{"formula": "AsCaFePRh", "sg": "#44", "xc": "LDA", "remark": "doubtful: it relaxed to a cell whose proportions differ from the given one's by over 8%", "formation energy [eV per atom]": -0.88}
{"formula": "CoCrMn14", "sg": "#123", "case": "at 8 GPa", "xc": "r2SCAN", "theoretical band gap [eV]": 0.00}
{"formula": "Se2Sn", "sg": "#205", "xc": "r2SCAN+rVV10", "volume [Å³ per atom]": 29.0, "lab value": "Se2Sn (P-3m1): volume 25.73 Å³/atom (diffraction)"}
{"formula": "zircon-type AsO4Yb", "case": "+3% uniaxial strain along [001]", "xc": "PBEsol", "volume [Å³ per atom]": 12.7, "lab value": "unstrained AsO4Yb (I41/amd): volume 12.64 Å³/atom (293 K, diffraction)"}
{"formula": "Ag7Ga", "sg": "#69", "xc": "MACE-MPA-0 (machine-learned potential)", "remark": "without LO-TO splitting", "highest zone-center phonon [cm⁻¹]": 146}
{"formula": "Nb2PdS6", "sg": "#12", "case": "at 1 GPa", "xc": "optB88-vdW", "density of states within about 0.2 eV of the Fermi level [states/eV per atom]": 0.170}
{"formula": "Ca3HfMnO9Ti", "sg": "#156", "xc": "PBEsol+DMFT", "largest lasting moment of a d shell in the paramagnet [μB]": 2.914, "largest instantaneous moment of a d shell [μB]": 3.121}
{"formula": "As2AuCuO2Se2", "sg": "#115", "xc": "revTPSS", "density of states within about 0.2 eV of the Fermi level [states/eV per atom]": 0.123}
{"formula": "Ni7W", "sg": "#225", "xc": "OFR2", "remark": "doubtful", "largest spin moment on one atom [μB]": 0.745}
{"formula": "CoFe3Pd3", "sg": "#160", "xc": "PBEsol", "magnetic moment [μB per atom]": 1.57}
{"formula": "HfSe6TiZr", "sg": "#8", "case": "+1% uniaxial strain along [100]", "xc": "rev-vdW-DF2", "density of states within about 0.2 eV of the Fermi level [states/eV per atom]": 0.179, "energy relative to the unstrained cell [meV/atom]": 0.691, "uniaxial stress, positive in tension [GPa]": 1.010}
{"formula": "H8N2ClF", "sg": "F-43m", "xc": "r2SCAN", "electron effective mass [electron masses]": 0.44}
{"formula": "C2KO6Sc", "sg": "#148", "xc": "HSE06", "theoretical smallest direct gap [eV]": 5.786, "median energy of the optical transitions [eV]": 12.87}
{"formula": "HfZr3Sb2As2", "sg": "P3m1", "xc": "optB86b-vdW", "formation energy [eV per atom]": -0.96}
{"formula": "BiFeTe", "sg": "#14", "case": "on the lattice of FeSbTe", "xc": "TASK", "theoretical band gap [eV]": 0.51}
{"formula": "Al2Ga4PSb5", "sg": "#146", "case": "-1.5% biaxial strain in the (10-10) plane", "xc": "HSE06", "lattice constant c [Å]": 20.71, "density [g/cm³]": 5.017, "mean distance to the nearest neighbour [Å]": 2.524, "shortest distance from Sb to its first shell of neighbours [Å]": 2.597, "longest distance from Sb to its first shell of neighbours [Å]": 2.683, "strain normal to the (10-10) plane [%]": 0.881}
{"formula": "pyrite-type GeN2", "sg": "#205", "xc": "HSE06", "onset of strong absorption (10 per μm) [eV]": 4.938, "reflectance at 589 nm [%]": 17.48, "refractive index at 589 nm": 2.437, "extinction coefficient at 589 nm": 0.000, "refractive index at 193 nm": 3.179, "extinction coefficient at 193 nm": 0.440}
{"formula": "C4H3FeO4P", "sg": "Cc", "xc": "r2SCAN+rVV10", "remark": "doubtful", "electron effective mass [electron masses]": 3.71}
{"formula": "Al2La3O9Ti", "sg": "#164", "xc": "MACE-MPA-0 (machine-learned potential)", "formation energy [eV per atom]": -3.43}
{"formula": "GaSb", "sg": "#63", "xc": "PET-MAD-S 1.6 (machine-learned potential)", "bulk modulus [GPa]": 37, "lab value": "GaSb (cubic, F-43m): bulk modulus 56.35 GPa (298 K)"}
{"formula": "Al6PSb5", "sg": "#47", "xc": "PET-OMat-S (machine-learned potential)", "volume [Å³ per atom]": 21.3}
{"formula": "CrIr6Sc", "sg": "#123", "xc": "LDA", "density of states within about 0.2 eV of the Fermi level [states/eV per atom]": 0.656, "shear modulus (Hill average) [GPa]": 190.0, "Young's modulus (Hill average) [GPa]": 477.7, "elastic constant C11 [GPa]": 585.6, "elastic constant C12 [GPa]": 127.9, "elastic constant C13 [GPa]": 254.3}
{"formula": "Ti5Co6Ni", "sg": "Immm", "case": "at 4.5 GPa", "xc": "PBEsol", "volume [Å³ per atom]": 11.8}
{"formula": "CdNZnZr4", "sg": "#2", "xc": "r2SCAN", "theoretical band gap [eV]": 0.00}